DFT results

## O3-CoLiO2, ε_biax = +1% in the (0001) plane
PBE results
lattice constant a: 2.876 Å
lattice constant c: 13.92 Å
density: 4.887 g/cm³
mean distance to the nearest neighbour: 1.985 Å
shortest distance from O to its first shell of neighbours: 1.941 Å
longest distance from O to its first shell of neighbours: 2.119 Å
expt.: unstrained CoLiO2 (R-3m): a = 2.816, c = 14.08 Å (powder X-ray diffraction); unstrained CoLiO2 (layered rhombohedral, R-3m): density = 5.05 g/cm³

## InGaSbBi in R3m, -1.5% biaxial strain in the (10-10) plane
PET-MAD-S 1.6 (machine-learned potential) results
energy relative to the unstrained cell: 3.780 meV/atom
mean in-plane stress, positive in tension: -1.211 GPa

## SnMgAs2 in Ima2, No. 46, using the MgSnSb2 cell parameters
PBEsol results
calculated band gap: 0.00 eV

## L10 ZnPt, at 9 gigapascals
CHGNet 0.3.0 (machine-learned potential) results
remark: doubtful: it relaxed to a cell whose proportions differ from the given one's by over 8%
volume: 14.1 Å³/atom
expt.: ZnPt (P4/mmm) at ambient pressure: volume = 14.40 Å³/atom (diffraction)

## TlCr2 in I4/mmm, No. 139
optB88-vdW results
remark: doubtful: it includes the strain energy of another functional's geometry
energy of formation: 0.60 eV/atom

## CdTe
r²SCAN results
lattice constant a: 6.558 Å
density: 5.652 g/cm³
mean distance to the nearest neighbour: 2.840 Å
shortest distance from Te to its first shell of neighbours: 2.840 Å
longest distance from Te to its first shell of neighbours: 2.840 Å
expt.: a = 6.477 Å (cubic), density = 5.85 g/cm³ (polycrystal, hot-pressed)

## Ni2Pt3MnPd2 in Cmmm, No. 65
PET-OMat-S (machine-learned potential) results
energy of formation: -0.14 eV/atom

## MnCdTe2 in Cm, No. 8
PBEsol results
volume: 31.4 Å³/atom

## HgZnSTe in R3m
Stillinger-Weber (force field) results
volume: 26.6 Å³/atom

## Zr5SnN8 in R-3m, No. 166
MACE-MPA-0 (machine-learned potential) results
bulk modulus: 154 GPa

## InAu3 in Pm-3m, No. 221
PBE+SOC results
calculated band gap: 0.00 eV

## WNb in R-3m, No. 166
PBEsol results
density of states within about 0.4 eV of the Fermi level: 0.695 states/eV per atom

## Al2GaInO6 in R32, No. 155, R32 ordering, 100% unlike pairs
SevenNet-0 (machine-learned potential) results
energy of formation: -2.30 eV/atom

## VO2 in I4_1/amd, No. 141
PBEsol results
density of states within about 0.2 eV of the Fermi level: 0.646 states/eV per atom
spin polarisation near the Fermi level: 99.06 %
largest spin moment on one atom: 1.252 μB

## NaBiTi2O6 in P4mm, at 4 GPa
SevenNet-0 (machine-learned potential) results
volume: 12.2 Å³/atom

## Pb5SSe4 in I4/mmm, No. 139
HSE06 results
calculated smallest direct gap: 0.670 eV

## NbNi3 in Pmmn
PBEsol results
volume: 11.9 Å³/atom
expt.: volume = 12.32 Å³/atom (diffraction)

## BiLi3 in P6_3/mmc, No. 194
PET-OMat-S+D3(BJ) (machine-learned potential) results
volume: 19.5 Å³/atom

## Pb5AgLa in P4/mmm, No. 123, ε_biax = +1.5% in the (001) plane
PET-OMAD-S (machine-learned potential) results
energy relative to the unstrained cell: 1.362 meV/atom
mean in-plane stress, positive in tension: 0.493 GPa

## TiZrSiGe in Pmmm, No. 47
PBE results
density of states within about 0.2 eV of the Fermi level: 0.531 states/eV per atom
mean Fermi velocity: 3.507 10⁵ m/s

## Ga3InP4 in Cm, No. 8
GFN1-xTB (tight binding) results
shear modulus (Hill average): 36.17 GPa
Young's modulus (Hill average): 92.79 GPa
Poisson's ratio (Hill average): 0.283
Vickers hardness (empirical estimate): 5.461 GPa
longitudinal speed of sound in a polycrystal: 5.457 km/s
transverse speed of sound in a polycrystal: 3.002 km/s

## AuNaClI in Pmm2, No. 25
LDA+U results
volume: 24.9 Å³/atom

## Nb5ZrN6 in R32, No. 155, ε_biax = +3% in the (10-10) plane
PBEsol results
remark: doubtful: the average over energy may be far from the value at the Fermi level itself, and can even change the other way
density of states within about 0.4 eV of the Fermi level: 0.288 states/eV per atom

## Ta2S5 in Pbam
PBEsol results
volume: 24.9 Å³/atom